First-principles data

| Crystal | Space group | Case | Theory | Remark | Result | expt. |
|---|---|---|---|---|---|---|
| ZnS | Cm | - | PBEsol | - | calculated largest gap near EF 2.105 eV; calculated HOMO-LUMO gap 2.105 eV | ZnS (zincblende, F-43m): band gap 3.54 eV (300 K, direct) |
| zabuyelite (Li2CO3) | C2/c | neutral Va_{O} defect (3-fold site), 36-atom supercell | HSE06@PBE | - | calculated largest gap near EF 5.027 eV; calculated HOMO-LUMO gap 5.027 eV | undoped Li2CO3 (C2/c): optical gap 7.5 eV (roughly, between 7.1 and 7.6 eV by the onset's assumed shape, at 295 K, by reflection electron energy loss spectroscopy) |
| Bi3Te2Se | P3m1 | S_{Se} defect (3-fold site), 25% S doping | HSE06 | - | calculated largest gap near EF 0.363 eV; calculated HOMO-LUMO gap 0.363 eV | - |
| Ga5AlN6 | P31m | C_{N} defect (site 3 of 3), 5.56% C doping | HSE06 | - | calculated largest gap near EF 2.762 eV; calculated HOMO-LUMO gap 0.000 eV; net spin magnetization integrated over the cell 1 μ_B; maximum spin magnetic moment on a single atom 0.253 μ_B | - |
| LiInSnO4 | Pmc21 | neutral Va_{In} defect, 28-atom supercell | LDA | - | calculated largest gap near EF 1.218 eV; calculated HOMO-LUMO gap 0.000 eV | - |
| chalcopyrite MgSiN2 | - | Sb_{Mg} defect, 1-in-10 replacement | PBEsol | doubtful: the moment doesn't fit the electron count, so bands are partly filled on this k-mesh | calculated largest gap near EF 1.531 eV; calculated HOMO-LUMO gap 0.000 eV | undoped MgSiN2 (Pna21): band gap 5.6 eV (X-ray emission and absorption) |
| GaAl4P5 | Cm | neutral Cu interstitial, 30-atom cell | HSEsol | - | calculated largest gap near EF 1.849 eV; calculated HOMO-LUMO gap 0.000 eV | - |
| defect chalcopyrite CdAl2S4 | I-4 | Au_{Cd} defect, 1-in-5 replacement | HSE06@PBE | - | calculated largest gap near EF 2.314 eV; calculated HOMO-LUMO gap 0.823 eV; net spin magnetization integrated over the cell 0.998 μ_B; maximum spin magnetic moment on a single atom 0.265 μ_B | undoped CdAl2S4 (tetragonal, I-4): band gap 4.2 eV (approximate) |